Simulation summary

[HSE06] KGaO2 (I-42d, tetragonal): volume per atom = 15.3 Å³/atom; vs expt.: KGaO2 (Pbca): volume 15.07 Å³/atom (diffraction)
[r2SCAN] MnRhZnSn (I-4m2, tetragonal) (remark: the magnetic order is undecided): largest atomic magnetic moment = 3.91 Bohr magnetons, volume magnetization μ0M = 0.75 T, abs((N_↑ − N_↓)/(N_↑ + N_↓)) at EF = 42 %
[r2SCAN] NiCu3Al4 (R-3m, rhombohedral): volume per atom = 12.6 Å³/atom
[RPBE] (001) La2GeSi3 surface (Imm2, orthorhombic): N adsorption energy (RPBE) = -0.45 eV
[rev-vdW-DF2] Cu3As (P63/mmc): net magnetic moment μ = 0.00 μB/atom
[r2SCAN] SnGe4 (I4_1/a, tetragonal): formation energy per atom = 0.02 eV/atom
[r2SCAN+rVV10] Ca3Sc8In3Se8S8 (R-3m, rhombohedral): incompressibility = 51 GPa
[r2SCAN] Zn23GaCr7TaN32 (Cm, monoclinic): rigidity modulus = 69 GPa, E-modulus = 182 GPa
[r2SCAN+rVV10] (211) chalcopyrite-type ZnGeP2 surface: surface energy γ = 1.12 J/m^2
[r2SCAN+rVV10] ScInSe2 (R-3m, rhombohedral): mass density = 5.27 g/cm3, energy relative to the most stable decomposition products = 36 meV/atom, energy of cohesion = 4.43 eV/atom
[the study of adsorption in HSE06+D4 (starting from r2SCAN's structures)] (001) Sc2SiAs surface (I4_1/amd, tetragonal): ΔE_O* (HSE06+D4) = 0.16 eV
[r2SCAN] PdHf4Zr3O16 (P1): net magnetic moment μ = 0.00 μB/atom
[r2SCAN] MgO (Pm-3m), (100) surface (remark: perhaps lowered by a distortion): surface energy γ = 4.12 J/m^2; vs expt.: MgO (NaCl type, Fm-3m): surface energy 1.15 J/m² ((100) face)
[r2SCAN] CaGeSCl (P-3m1, trigonal): rigidity modulus = 12 GPa, E-modulus = 30 GPa
[DD-r2SCANH with spin-orbit coupling] Pb2CdS3 (C2/m, monoclinic): calculated energy gap = 1.38 eV
[r2SCAN] Ti8Ir4PtAu3Zn2 (Amm2): incompressibility = 170 GPa